Benchmark for NaNbO2 (P63/mmc)

Lattice constant a: calculated: DFT (PBE) 2.977 Å; DFT (PBEsol) 2.946 Å | lab: 2.955 Å (diffraction)
Volume: calculated: PET-OMat-S (machine-learned potential) 11.48 Å³/atom; PET-OMAD-S (machine-learned potential) 10.87 Å³/atom; DFT (PBE) 11.18 Å³/atom; SevenNet-0 (machine-learned potential) 11.28 Å³/atom; r2SCAN meta-GGA 10.89 Å³/atom; HSE06 hybrid DFT 10.81 Å³/atom; PET-MAD-S 1.6 (machine-learned potential) 10.95 Å³/atom; PW91 11.23 Å³/atom; optB88-vdW 11.13 Å³/atom; MACE-MPA-0 (machine-learned potential) 11.34 Å³/atom; DFT-LDA 10.61 Å³/atom; the RPA on the volume (on PBEsol's orbitals) 10.88 Å³/atom; WC 11.11 Å³/atom; DFT (PBEsol) 10.82 Å³/atom | lab: 11.01 Å³/atom (diffraction)
Lattice constant c: calculated: DFT (PBE) 11.65 Å; DFT (PBEsol) 11.51 Å | lab: 11.647 Å (diffraction)